Simulation summary

Calculations on neutral Ru on the vanadium site (Ru_V) (site 1 of 2) in Ir3 Ru3 V2 (space group Pm) (32-atom cell) with r2SCAN+SOC yield a density of states N(E) averaged over approximately EF ± 0.4 eV of 0.812 states/eV per atom.
With DFT-PBEsol, we obtain for chalcopyrite BeGeAs₂ (1 1 0) (7.6 Å film) an electron affinity χ of 4.75 eV.
With DFT-PBEsol, we obtain for Ca2 Ga4 Ni1 Rh3 (space group P4̄m2) a density of states N(E) averaged over approximately EF ± 0.4 eV of 0.395 states/eV per atom.
With r2SCAN+D3(BJ), we obtain for a neutral Sc vacancy (V_Sc) (site 2 of 3) in ordered Sc₀.₇₅In₀.₂₅N (space group Cmmm) (32-atom cell, from the pure elements) (remark: doubtful: it includes the strain energy of another functional's geometry) an energy of formation of 10.16 eV.
With DFT-r2SCAN, we obtain for Au1 Ca4 Zn1 (1 1 0) (space group P4/mmm) (10.3 Å film) (remark: doubtful) a density of states N(E) averaged over approximately EF ± 0.2 eV of 0.919 states/eV per atom.
With DFT-PBEsol, we obtain for InAu3Sn (space group Pmmn) an enthalpy of formation of -0.16 eV atom⁻¹.
With DFT-HSE06, we obtain for the (11-20) surface of HgAsP (space group R3m) (5.2 Å film) a calculated minimum direct energy gap of 1.642 eV.
With optB88-vdW, we obtain for P at the Se position (P_Se) in As1 La1 Se1 Sr1 (space group R3m) (1 in 7) (remark: doubtful: it includes the strain energy of another functional's geometry) a ΔE_sub of 2.32 eV.
Calculations on L12 NbRh₃ with DFT-r2SCAN yield an a-axis length of 3.866 Å, a theoretical density of 11.54 g/cm3, a mean nearest-neighbour (NN) spacing of 2.734 Å and a minimum distance between any two atoms of 2.734 Å. When it is measured, a = 3.865 Å (diffraction).
With SOGGA, we obtain for a sheet of CuB2C8N8 (space group C2/m) (1 layer) a largest local magnetic moment (spin contribution) of 0.666 μB.
With PBEsol+DMFT, we obtain for a neutral B interstitial (Bᵢ) in Al11 Co1 (space group P3̄m1) (48-atom cell) a largest long-lived d-shell local moment in the paramagnetic state of 0.353 μB and a largest instantaneous d-shell moment m_inst of 1.367 μB.
With DFT-r2SCAN, we obtain for Bi1 In1 N2 Ti4 (space group P6̄m2) an a-axis length of 3.212 Å and a cell parameter along the c axis of 13.44 Å.